Nb3VSe10 (space group Pm), +2% biaxial strain in the (001) plane
functional: BEEF-vdW
strain energy: 4.698 meV per atom
⟨σ∥⟩ (tension positive): 1.311 GPa

In₃Se₄ (space group R-3m, No. 166), at p = 4 GPa
functional: r²SCAN+D3(BJ)
near-Fermi-level density of states (DOS, window half-width ≈ 0.2 eV): 0.150 states/eV per atom

Bi₂GaIn (space group Amm2, No. 38)
functional: MACE-MPA-0 (machine-learned potential)
compression modulus: 34 GPa

GePbSn₂ (space group I-42d, No. 122), uniaxial strain ∥ [001]: -0.75%
functional: DFT-PBEsol
near-Fermi-level density of states (DOS, window half-width ≈ 0.2 eV): 0.108 states/eV per atom
strain energy: 0.259 meV per atom
uniaxial stress σ (positive in tension): -0.289 GPa

GeSi₃Ta₃Zr (space group Pm, No. 6)
functional: PET-OMat-S (machine-learned potential)
compression modulus: 167 GPa

phenanthrene (C₁₄H₁₀), at p = 2 GPa
functional: r²SCAN+rVV10
remark: doubtful
conduction-band effective mass: 2.35 m0

C₄Ge₅Si₇ (space group Pm, No. 6), uniaxial strain ∥ [001]: -1%
functional: DFT-r2SCAN
near-Fermi-level density of states (DOS, window half-width ≈ 0.4 eV): 0.048 states/eV per atom
strain energy: 0.938 meV per atom
uniaxial stress σ (positive in tension): -1.913 GPa

AgCsF₆Ge (space group P312, No. 149)
functional: DFT-HSE06
computed Eg (direct): 5.120 eV

BrINa₂ (space group Imma, No. 74)
functional: WC
remark: doubtful: it includes the strain energy of another functional's geometry
E_f: -1.75 eV per atom

LuCrO4 (space group I41/amd), spins ferromagnetic
functional: DFT-PBEsol
volume: 12.5 Å³/atom
lab value: LuCrO4 (I41/amd): volume = 12.71 Å³/atom (diffraction)

HfNb2MoC4 (space group C2/m), +0.75% uniaxial strain along [001]
functional: DFT-r2SCAN
longest center-to-vertex distance in the Nb coordination polyhedron: 2.298 angstrom
strain averaged over the two transverse directions: -0.190 %

Mg₄Sn₃ (space group Immm, No. 71), at p = 0.5 GPa
functional: DFT-r2SCAN
near-Fermi-level density of states (DOS, window half-width ≈ 0.2 eV): 0.369 states/eV per atom

WSeTe (space group C2/m), C2/m order with 55% unlike pairs
functional: r²SCAN+D3(BJ)
calculated density: 9.334 g cm⁻³
mean nearest-neighbor separation: 2.592 angstrom
lattice constant a: 28.00 angstrom
b-axis lattice constant: 3.419 angstrom
lattice parameter c: 5.911 angstrom
cell angle beta (conventional cell): 100.8 deg

Mo2RhCu5 (space group Amm2)
functional: DFT-r2SCAN
computed band gap: 0.00 eV

Zr3NbTi2Ge4 (space group Amm2), -0.8% biaxial strain in the (100) plane
functional: WC
near-Fermi-level density of states (DOS, window half-width ≈ 0.2 eV): 0.869 states/eV per atom

cubic perovskite BaO₃V, uniaxial strain ∥ [111]: -1.5%
functional: LAK
remark: doubtful
net spin moment: 0.20 Bohr magnetons per atom

Au₃Mn₂Pt₃ (space group Pmmm, No. 47)
functional: DFT-HSE06
E_f: -0.48 eV per atom

I₆KMnSnTl (space group R3, No. 146), in the unit cell of TlAgMnSnI₆
functional: RS-DDH
highest spin moment of any atom: 4.500 μ_B

NbS₂Se₄V₂ (space group P3m1, No. 156), spin-polarized, FM
functional: DFT (LDA)
near-Fermi-level density of states (DOS, window half-width ≈ 0.4 eV): 0.636 states/eV per atom
spin polarization near EF: -3.75 %
highest spin moment of any atom: 0.734 μ_B

FePt₅ (space group Cmmm, No. 65), ferromagnetic (001) planes stacked antiferromagnetically
functional: DFT-PBEsol
lattice constant a: 3.859 angstrom
b-axis lattice constant: 11.66 angstrom
lattice parameter c: 3.877 angstrom
calculated density: 19.64 g cm⁻³
mean nearest-neighbor separation: 2.701 angstrom

AuLi₃Zn (space group C2/c, No. 15)
functional: DFT-r2SCAN
calculated density: 6.296 g cm⁻³
mean nearest-neighbor separation: 2.677 angstrom
lattice constant a: 4.830 angstrom
b-axis lattice constant: 13.88 angstrom
lattice parameter c: 4.833 angstrom
cell angle beta (conventional cell): 112.7 deg

CuF₆La (space group R-3m, No. 166), in the unit cell of AcCuF₆
functional: r²SCANh
net spin moment: 0.25 Bohr magnetons per atom

Cd₂CsNa₂O₄Rb (space group C2, No. 5), (001) biaxial strain, ε = -2.4%
functional: PET-OMat-S (machine-learned potential)
strain energy: 4.700 meV per atom
⟨σ∥⟩ (tension positive): -1.620 GPa

YCoNi3Sn6 (space group Cm)
functional: PBEsol+DMFT
computed band gap: 0.00 eV